Q: What does HSE06 give for a (001)-cut slab of Rh2Ni3 (film thickness ~13 Å, {110}-oriented with respect to the parent cubic axes, Cu in place of the outermost Ni)?
A: The DOS within ~0.2 eV of EF is 0.362 states/eV per atom, the electron spin polarization in an energy window around EF is -26.92 % and the maximum local spin moment is 1.158 Bohr magnetons.

Task: estimate the WC result for NbAlC in P4/nmm.
Answer: DOS within ~0.4 eV of EF 0.459 states/eV per atom

Task: estimate the r2SCAN+rVV10 result for the (11-20) face of rhombohedral InAl4N2P3 in R3m (slab thickness = 7.3 Å).
Answer: surface energy γ 0.87 J/m²

Task: estimate the AM05 result for a neutral carbon interstitial (C_i) in trigonal Ni2H in P-3m1 (cell size N_atoms = 27).
Answer: DOS within ~0.4 eV of EF 1.054 states/eV per atom, total spin moment per cell 0.004 Bohr magnetons and maximum local spin moment 0.001 Bohr magnetons

Q: What does GGA-PBEsol give for the neutral carbon vacancy (VC) (next to 1 Si and 3 Ti) in trigonal WTiSi3C5 in P3m1 (40-atom supercell, elemental reference states)?
A: The formation energy E_f is 1.25 eV.

Task: estimate the PET-MAD-S 1.6 (machine-learned potential) result for Pd2InGa in P4/mmm.
Answer: polycrystalline shear modulus in the Voigt-Reuss-Hill approximation 30.64 GPa, VRH Young's modulus 84.87 GPa, elastic stiffness c11 141.8 GPa, elastic stiffness c12 121.5 GPa, elastic stiffness c13 106.2 GPa and elastic stiffness c33 155.7 GPa

Task: estimate the sX-LDA result for TiNiGe half-Heusler.
Answer: calculated Eg^dir 1.078 eV

Task: estimate the GGA-PBEsol result for bismuth replacing titanium (BiTi) in rhombohedral Ag3TiF7 in R3m (site fraction 1/4).
Answer: total spin moment per cell 1 Bohr magnetons and maximum local spin moment 0.122 Bohr magnetons

Q: What does HSE06 give for the (110) face of tetragonal SnMoO4 in I4_1md (slab thickness = 4.7 Å) (remark: not the ground state; doubtful: it includes the strain energy of another functional's geometry)?
A: The surface energy γ is 0.54 J/m².

Task: estimate the GGA-PBEsol result for zirconium replacing calcium (ZrCa) in tetragonal CaLa5 in P4/mmm (site fraction 1/4).
Answer: substitution energy 0.81 eV

Task: estimate the GGA-PBEsol result for tetragonal ordered ZrIn0.5Al0.5 in I4/mmm.
Answer: lowest optical-branch frequency at the BZ center (negative for an imaginary mode) 126.8 cm⁻¹

Task: estimate the GGA-PBEsol result for tetragonal Mo2Pd3 in I4/mmm.
Answer: DOS within ~0.2 eV of EF 0.889 states/eV per atom

Task: estimate the r2SCAN+SOC result for the (11-20) face of rhombohedral Ru3PtAl4 in R-3m (slab thickness = 10.5 Å).
Answer: DOS within ~0.2 eV of EF 0.451 states/eV per atom

Task: estimate the r2SCAN+rVV10 result for RbKFe2Se4 in C2.
Answer: maximum local spin moment 3.392 Bohr magnetons

Q: What does GW (G0W0@PBE) give for the neutral oxygen vacancy (VO) (next to 3 Li and 3 Ta) in cubic Li3TaO4 (lithium orthotantalate) in I-43m (cell size N_atoms = 32) (remark: doubtful)?
A: The calculated largest spacing between adjacent energy levels near the Fermi level is 3.381 eV.
As measured, undoped Li3TaO4 (alloy, Fm-3m) has a band gap of 4.65 eV.

Task: estimate the GGA-PBEsol result for orthorhombic Rb2ZrSb2 in Ibam.
Answer: E_form -0.45 eV atom⁻¹

Q: What does vdW-DF2 give for scandium replacing hafnium (ScHf) (site 2 of 2) in trigonal Hf3Ta2NbC6 in P-3m1 (site fraction 1/9)?
A: The DOS within ~0.4 eV of EF is 0.297 states/eV per atom.

Q: What does GGA-PBEsol give for a neutral Pd-on-Ta antisite in TaPdCu4 in F-43m (24-atom cell, from the pure elements)?
A: The formation energy E_f is 0.44 eV.

Q: What does r2SCAN+SOC give for the (100) face of monoclinic Zr2Pt2Ga in C2/c (slab thickness = 13.3 Å)?
A: The DOS within ~0.2 eV of EF is 0.705 states/eV per atom.

Task: estimate the HSE12 result for the (010) face of monoclinic Ta2Se3 in P2_1/m (slab thickness = 6.7 Å).
Answer: DOS within ~0.2 eV of EF 0.160 states/eV per atom

Q: What does r2SCAN+rVV10 give for arsenic replacing tellurium (As_Te) (site 6 of 7) in trigonal Mo3VSeTe7 in P3m1 (site fraction 1/21)?
A: The unit-cell parameter a is 3.520 angstrom, the c-axis length is 27.57 angstrom, the average nearest-neighbor distance at the 3-coordinate dopant site is 2.474 angstrom and the change in average atomic volume is -1.687 %.

Q: What does HSE06 give for the (100) face of orthorhombic Li3ClI2 in Imm2 (slab thickness = 4.3 Å)?
A: The VBM depth below vacuum is 7.58 eV.

Task: estimate the GGA-PBEsol result for hexagonal Ba2SrAg6 in P6/mmm.
Answer: DOS within ~0.4 eV of EF 0.399 states/eV per atom, polycrystalline shear modulus in the Voigt-Reuss-Hill approximation 17.04 GPa, VRH Young's modulus 44.76 GPa, elastic stiffness c11 79.77 GPa, elastic stiffness c12 47.83 GPa and elastic stiffness c13 26.90 GPa

Q: What does DSH give for arsenic replacing sulfur (AsS) (next to 2 Ac and 1 Y) in monoclinic Cs2AcYS4 in P2/m (site fraction 1/16)?
A: The calculated E_LUMO − E_HOMO is 1.916 eV, the total spin moment per cell is 1 Bohr magnetons and the maximum local spin moment is 0.581 Bohr magnetons.